DFT results

formula & space group & case & expt. & theory & remark & calculated band gap [eV] \\
\hline
La$_2$GeMoO$_8$ & I$\bar{4}$ & (001)-plane biaxial strain: +2.4% & - & revM06 & - & 6.0 \\
Pb$_5$Si$_3$ & Amm2 & - & - & HISS & - & 0.0 \\
CaHgI2 & R-3m & +3% biaxial strain in the (11-20) plane & - & AM05 & - & 3.4 \\
SrZrAs2O8 & C2/m & at 8 GPa & - & PBEsol & - & 3.6 \\
Na$_4$AgI$_5$ & Immm & - & - & evGW0@r2SCAN & - & 4.3 \\
Hg$_3$Zn$_2$Se$_5$ & R3m & - & - & PBEsol & - & 0.0 \\
NaEuS$_2$ & R$\bar{3}$m & - & - & HSE06 & doubtful & 1.1 \\
SrHgAsH & P3m1 & - & - & M08-HX & - & 3.2 \\
Cd$_5$SSe$_4$ & R3m & - & - & r2SCAN & - & 1.1 \\
RaCaSe$_2$ & R$\bar{3}$m & - & - & AK13 & - & 3.7 \\
MgPb$_2$I$_6$ & C2/m & uniaxial [010] strain of +3%, laterally clamped & - & HSE06+D3(BJ) & - & 3.1 \\
Ag$_2$InGaTe$_4$ & I$\bar{4}$ & - & AgGa0.5In0.5Te2 (alloy, I-42d): band gap 1.16 eV (film, 295 K, optical absorption edge) & PBEsol+D3(BJ) & - & 0.3 \\
YCo2Sn & I4/mmm & on the lattice of YRh2Sn & - & PBEsol & - & 0.0 \\
Cs$_2$KRbS$_2$ & P$\bar{4}$m2 & - & - & PBEsol & - & 2.0 \\
AlSnTe$_3$ & P$\bar{3}$1m & - & - & DD-r2SCANH & - & 1.1 \\
In2AlBN4 & I-4 & +2% uniaxial strain along [110], other dimensions held & - & HSE06 & - & 2.4 \\
TiCuAl & P4/nmm & using the VCuAl cell parameters & - & PBEsol & - & 0.0 \\
MnCoPtNi & Pmmm & (001)-plane biaxial strain: +1.5% & - & r2SCAN+rVV10 & - & 0.0 \\
CsTlCu$_2$Br$_3$Cl & P1 & (001)-plane biaxial strain: +2.4%, cell clamped out of plane & - & TASK & - & 3.5 \\
Al3InNPAs2 & Amm2 & - & - & LDA & - & 0.0 \\
Cu$_2$InGaS$_4$ & I$\bar{4}$ & uniaxial [110] strain of +1.5% & - & HSE06 & - & 1.7 \\
Hf$_4$AsGeN$_2$ & P$\bar{6}$m2 & using the Hf$_4$AuGeN$_2$ cell parameters & - & WC & - & 0.0 \\
Cd3Zn4Se7 & R3m & +2% biaxial strain in the (0001) plane, other dimensions held & - & TM & - & 0.9 \\
Y$_3$Se$_2$SF$_3$ & R32 & - & - & WC & - & 1.4 \\